DFT results

crystal & symmetry & system & lab value & functional & atomic volume [Å³ per atom] \\
\hline
orthorhombic potassium yttrium titanium oxide KYTi2O6 & #38 & - & - & r2SCAN & 11.8 \\
Zn8S7Se & Pm & -1.5% uniaxial strain along [010] & - & Stillinger-Weber (force field) & 20.2 \\
AlB2-type HfB2 & #191 & - & volume 9.90 Å³/atom (diffraction) & r2SCAN+rVV10 & 9.8 \\
MnPt5Ni6 & P4/mmm & +2% biaxial strain in the (001) plane & - & r2SCAN & 13.1 \\
tetragonal potassium gallium fluoride KGaF4 & #119 & - & KGaF4 (Pnma): volume 14.56 Å³/atom (diffraction) & PBE & 17.3 \\
Li7NbAs4 & C2/c & - & - & r2SCAN & 18.6 \\
orthorhombic GeSiO4 & #20 & +2% uniaxial strain along [001] & - & PBEsol & 14.9 \\
monoclinic TeSe5 & #5 & C2 order with 33% unlike pairs & - & PBE+D3(BJ) & 25.6 \\